Q: What does DFT-r2SCAN give for intermetallic MgCuZn (P$\bar{4}$m2)?
A: The formation energy is -0.18 eV/atom.

Task: estimate the DFT-r2SCAN result for CaScGa2 (Amm2).
Answer: formation energy -0.54 eV/atom

Q: What does DFT-r2SCAN give for Yb5O4(SeO3)2Cl3 (C2/m)?
A: The formation energy is -2.54 eV/atom.

Task: estimate the DFT-r2SCAN result for intermetallic Sc$_6$Ni$_2$Rh (Immm).
Answer: formation energy -0.46 eV/atom

Task: estimate the r²SCAN+rVV10 result for the strontium lanthanum phosphide SrLa$_2$P (R$\bar{3}$m).
Answer: formation energy -0.84 eV/atom

Task: estimate the r²SCAN+rVV10 result for C$_3$H$_3$CsN$_2$O$_3$S (P2$_1$/c).
Answer: formation energy -0.67 eV/atom

Task: estimate the DFT-r2SCAN result for the protactinium americium oxide Pa$_2$AmO$_7$ (R$\bar{3}$m).
Answer: formation energy -3.61 eV/atom

Q: What does DFT-r2SCAN give for intermetallic ScNiPdAu (I$\bar{4}$m2)?
A: The formation energy is -0.60 eV/atom.

Task: estimate the r²SCAN+rVV10 result for SnHF$_3$ (P2$_1$/c).
Answer: formation energy -2.13 eV/atom

Q: What does DFT-r2SCAN give for intermetallic La$_6$Pd$_2$Ga (Immm)?
A: The formation energy is -0.51 eV/atom.

Task: estimate the DFT-r2SCAN result for Ta4W3Mn (P4/mmm).
Answer: formation energy -0.08 eV/atom

Experiment gives FePd3 (Pm-3m) a formation enthalpy of -63.99 kJ/mol, or -0.1658 eV/atom (high-temperature direct synthesis calorimetry).
Q: What does DFT-r2SCAN give for intermetallic FePd$_3$ (Imm2)?
A: The formation energy is -0.10 eV/atom.

Task: estimate the DFT-r2SCAN result for intermetallic YGa$_3$Al$_2$ (C2/c).
Answer: formation energy -0.30 eV/atom

Task: estimate the r²SCAN+U result for the radium ytterbium manganese oxide RaYb$_2$Mn$_2$O$_7$ (I4/mmm).
Answer: formation energy -2.77 eV/atom

Q: What does DFT-r2SCAN give for the lutetium palladium arsenide LuPdAs (P$\bar{6}$2m)?
A: The formation energy is -1.23 eV/atom.

Q: What does DFT-r2SCAN give for the potassium titanium technetium sulfide KTiTcS$_3$ (P2$_1$/m)?
A: The formation energy is -1.23 eV/atom.

Q: What does DFT-r2SCAN give for the strontium silver silicide SrAg$_4$Si$_2$ (Cmmm)?
A: The formation energy is -0.19 eV/atom.

Task: estimate the DFT-r2SCAN result for the yttrium ruthenium germanide Y$_3$Ru$_4$Ge$_{13}$ (Pm$\bar{3}$n).
Answer: formation energy -0.42 eV/atom

Task: estimate the DFT-r2SCAN result for Sr3CaF8 (I4/mmm).
Answer: formation energy -4.23 eV/atom

Q: What does DFT-r2SCAN give for MnPt9Zn2 (P4/mmm)?
A: The formation energy is -0.42 eV/atom.

Q: What does r²SCAN+rVV10 give for the potassium gallium chloride K$_4$GaCl$_5$ (I4/m)?
A: The formation energy is -1.97 eV/atom.

Task: estimate the r²SCAN+rVV10 result for C19H10ClNO4 (Cc).
Answer: formation energy -0.17 eV/atom

Q: What does DFT-r2SCAN give for intermetallic HfTi$_3$Zn$_8$ (P3m1)?
A: The formation energy is -0.29 eV/atom.

Q: What does DFT-r2SCAN give for intermetallic Y$_2$Pd$_4$Zn$_3$ (Cmce)?
A: The formation energy is -0.76 eV/atom.

Task: estimate the DFT-r2SCAN result for LaMg5Ni2 (Immm).
Answer: formation energy -0.12 eV/atom

Task: estimate the DFT-r2SCAN result for the strontium manganese rhodium germanide Sr$_2$MnRh$_3$Ge$_4$ (P$\bar{4}$m2).
Answer: formation energy -0.64 eV/atom

Q: What does DFT-r2SCAN give for YAu4Bi (P6/mmm)?
A: The formation energy is -0.45 eV/atom.

Task: estimate the r²SCAN+rVV10 result for the cesium potassium lanthanum bromide Cs$_2$KLaBr$_6$ (P2$_1$/c).
Answer: formation energy -2.15 eV/atom

Task: estimate the DFT-r2SCAN result for intermetallic MgAgAuIn (F$\bar{4}$3m).
Answer: formation energy -0.30 eV/atom

Q: What does DFT-r2SCAN give for RbBi3O4Cl2 (Amm2)?
A: The formation energy is -1.51 eV/atom.

Task: estimate the r²SCAN+U result for the gallium chromium titanium oxide GaCrTiO$_6$ (P4$_2$nm).
Answer: formation energy -2.29 eV/atom

In experiments on Gd2W2O9 (P21/c), the formation enthalpy is -3795 kJ/mol (298 K).
Q: What does DFT-r2SCAN give for Gd2W2O9 (Cmcm)?
A: The formation energy is -2.92 eV/atom.